Simulation summary

## Pb$_3$SnSSe$_3$ [Cm, No. 8]
PBEsol results
remark: doubtful: it relaxed to a cell whose proportions differ from the given one's by over 8%
shear modulus (Hill average): 30.41 GPa
Young's modulus (Hill average): 76.98 GPa
Poisson's ratio (Hill average): 0.266
longitudinal speed of sound in a polycrystal: 3.514 km/s
transverse speed of sound in a polycrystal: 1.985 km/s
elastic Debye temperature: 218.7 K

## Na$_3$TaS$_4$ (sodium tetrathiotantalate) [I-42m, No. 121]
HISS results
calculated band gap: 4.2 eV

## VIn$_2$AlO$_6$ [R3, No. 146], neutral In vacancy (site 2 of 2), 40-atom cell
r²SCAN+rVV10 results
net spin moment of the cell: 5 μB
largest spin moment on one atom: 1.627 μB

## In$_3$Al$_2$As$_5$ [C2/m, No. 12], neutral In vacancy (site 2 of 2), 30-atom cell
HISS results
density of states within about 0.4 eV of the Fermi level: 0.406 states/eV per atom

## (100) FeRhPd surface [P4/nmm, No. 129], 6.7 Å film
HSE06 results
remark: doubtful
work function: 4.1 eV

## (11-20) SnSi$_8$C surface [R3m, No. 160], 3.8 Å film
r2SCAN results
electron affinity: 4.4 eV

## Cd3Zn2S4Te [Imm2], neutral Te-on-Zn antisite (next to 4 S), 30-atom cell, from the pure elements
AM05 results
remark: doubtful: it includes the strain energy of another functional's geometry
formation energy: 2.8 eV

## YNi$_4$GaAl$_2$ [R-3m, No. 166], neutral Al-on-Y antisite defect, 32-atom cell
r2SCAN results
mean outward shift of the defect site's first shell of neighbours: -0.028 Å
largest shift of a host atom: 0.104 Å

## In$_3$GaAs$_3$Sb [R3m, No. 160], neutral Ga vacancy, 32-atom cell, from the pure elements
MS-PBEl results
remark: doubtful: it includes the strain energy of another functional's geometry
formation energy: 2.4 eV

## CrAlF$_6$ [P-31c, No. 163], neutral F vacancy, 48-atom cell
optB88-vdW results
calculated widest gap near the Fermi level: 1.030 eV
calculated gap between filled and empty levels: 0.301 eV

## (010) CdZnO$_2$ surface [Cmc2$_1$, No. 36], 12.6 Å film
r²SCAN+D3(BJ) results
electron affinity: 5.2 eV

## SrSiO$_3$ (strontium metasilicate) [Pna2$_1$, No. 33], (010) face, 5.6 Å film
HSE12s results
calculated smallest direct gap: 5.237 eV

## CsUO3Cl [P21/m]
r2SCAN results
volume: 23 Å³ per atom
experiment: volume = 22.59 Å³/atom (296 K, diffraction)

## 6H-BaFeO3 [P63/mmc], S substituting for O (site 2 of 2), 1 in 18
r2SCAN results
lattice constant a: 5.699 Å
lattice constant c: 13.84 Å
mean distance from the doped site to its 2 nearest neighbours: 2.229 Å
change in volume per atom: 4.237 %

## Zr$_3$Ti$_3$CoSeS [P-6, No. 174]
r2SCAN results
density of states within about 0.4 eV of the Fermi level: 0.740 states/eV per atom
shear modulus (Hill average): 81.08 GPa
Young's modulus (Hill average): 204.8 GPa
energy of mixing from Zr3Ti3CoSe2 and Zr3Ti3CoS2 in the P-62m structure: 0.570 meV/atom
Poisson's ratio (Hill average): 0.263
longitudinal speed of sound in a polycrystal: 6.242 km/s

## Sn$_2$S$_3$Se [C2/m, No. 12], 2D form, 2 layers
r²SCAN+D3(BJ) results
cleavage energy: 0.3 J/m²

## M-YTaO4 [C2/c], Te substituting for Ta, 1 in 4
HSE06 results
substitution energy: 8.4 eV

## Ni3CuAl2 [Cmmm], (100) surface, 5.2 Å film
EAM (force field) results
surface energy: 1.5 J/m²

## (001) anticotunnite lithium oxide surface, 11.7 Å film
rev-vdW-DF2 results
remark: doubtful: it includes the strain energy of another functional's geometry
surface energy: 0.8 J/m²

## Au$_3$O$_4$ [P2$_1$/c, No. 14], Pt substituting for Au (site 2 of 2), 1 in 12
PBEsol results
substitution energy: -0.9 eV

## ZrIn2 [I41/amd], (001) surface, 6.8 Å film
r2SCAN results
work function: 4.0 eV

## (100) Au$_2$Cu$_8$Ge surface [C2/m, No. 12], 12.6 Å film
HSE06 results
density of states within about 0.2 eV of the Fermi level: 0.250 states/eV per atom

## Hg3STe2 [C2], Se substituting for S, 25% Se
DD-RSH-CAM+SOC results
calculated widest gap near the Fermi level: 1.562 eV
calculated gap between filled and empty levels: 1.562 eV

## (110) Ta$_8$Nb surface [I4/mmm, No. 139], 7.0 Å film
PBEsol results
surface energy: 2.6 J/m²